Computed values

HSE06@PBE gives the (111) facet of lead difluoride (PbF2) (Fm-3m) (slab thickness = 10.2 Å) an ionization potential of 7.6 eV.
r2SCAN meta-GGA predicts that AgPt3Au2(100) (C2) (slab thickness = 4.6 Å) (remark: doubtful) has a N(E) within ~0.2 eV of EF of 0.683 states/eV per atom.
r2SCAN meta-GGA gives the (110) surface of WGeSi (I4mm) (11.6 Å film) a work function φ of 4.3 eV.
PBEsol+D3 predicts that a sheet of InS (P63/mmc) (3 layers) has an ionization potential of 6.0 eV.
PBE+D3(BJ) predicts that a 2D form of ordered Zn0.25Cd0.75Se (I-42m) (thickness of 5 layers) has an energy of cleavage of 0.5 J/m2.
GGA-PBEsol gives RbSrCO3F(11-20) (P-6m2) (slab thickness = 13.2 Å) an ionization potential of 5.4 eV.
GGA-PBEsol gives TiPtSi(010) (Pnma) (slab thickness = 7.6 Å) (remark: doubtful: it includes the strain energy of another functional's geometry) a surface energy per unit area of 2.7 J/m2.
r2SCAN meta-GGA predicts that the neutral point defect V_Ba (14-fold site) in Ba3Sr3GaBiO2 (P-4m2) (30 atoms per supercell) has a N(E) within ~0.4 eV of EF of 0.278 states/eV per atom.
PBE+U gives Ti2N2O(110) (Cmc21) (slab thickness = 10.4 Å) (remark: doubtful: it includes the strain energy of another functional's geometry) a surface energy per unit area of 0.7 J/m2.
GGA-PBE predicts that CeFeSi (P4/nmm) has a largest on-site spin moment of 0.372 Bohr magnetons.
HSE06 hybrid DFT gives the neutral point defect Al_Sc (site 2 of 2) in ordered Sc0.75Al0.25N (Pmmm) (biaxial ε∥ = +0.75% in (100) ({110} in cubic indices), 32 atoms/cell) a calculated largest energy gap near the Fermi level of 1.496 eV and a calculated ε(lowest unoccupied) − ε(highest occupied) of 1.496 eV.
When Bi2Se3 (tetradymite-type, 6 quintuple layers, R-3m) is measured, the optical gap is 0.5 eV (few layers, film, 6 layers, optical absorption). DFT-LDA predicts that a 2D form of rhombohedral bismuth triselenide (R-3m) (thickness of 2 layers) has a calculated band-gap energy of 0.4 eV.
PW91 predicts that HfTaMoNb2C5 (Imm2) has a cell volume per atom of 11 Å3/atom.
GGA-PBE predicts that a neutral Sc-on-Sb antisite in rock-salt ScSb (Fm-3m) (32-atom cell, Sb-rich) has an E_f of 5.4 eV.
MACE-MPA-0 (machine-learned potential) predicts that In2Ga3Sb5 (Imm2) has a lowest zone-center optical phonon frequency (negative if imaginary) of 39.89 cm^-1.
GGA-PBE predicts that a neutral Zn vacancy in ZnSiN2 (P3m1) (36-atom cell) (remark: doubtful) has a total spin moment ms of the cell of 0.222 Bohr magnetons and a largest on-site spin moment of 0.050 Bohr magnetons.
HSE06 hybrid DFT gives BaCoO2 (P3121) a magnetic moment per atom of 0.8 μB per atom.
AM05 predicts that quaternary Heusler VFeCoAl(110) (F-43m) (slab thickness = 8.0 Å) has a N(E) within ~0.2 eV of EF of 0.817 states/eV per atom, a spin polarisation in the vicinity of the Fermi level of -0.53 % and a largest on-site spin moment of 0.341 Bohr magnetons.
GGA-PBE gives SnSi5(11-20) (P3m1) (H-terminated 4.0 Å slab) an electron affinity (EA) of 3.0 eV.
PBE+D3(BJ) gives Ge3Si3N8 (R-3m) a CBM effective mass of 0.32 mₑ.
PBE+D3 predicts that ordered Mg0.5Zn0.5O (R3m) has a cell volume per atom of 12 Å3/atom.
PBE+D3 gives beta-NaFeO2-type zinc germanium dinitride(100) (slab thickness = 8.3 Å) (remark: doubtful: it includes the strain energy of another functional's geometry) a surface energy per unit area of 2.0 J/m2.
GGA-PBE predicts that 4H-barium ruthenium trioxide (remark: doubtful) has a N(E) within ~0.4 eV of EF of 0.594 states/eV per atom.
GGA-PBE predicts that Pt3Ge(010) (C2/m) (slab thickness = 3.9 Å) has a work function φ of 5.2 eV.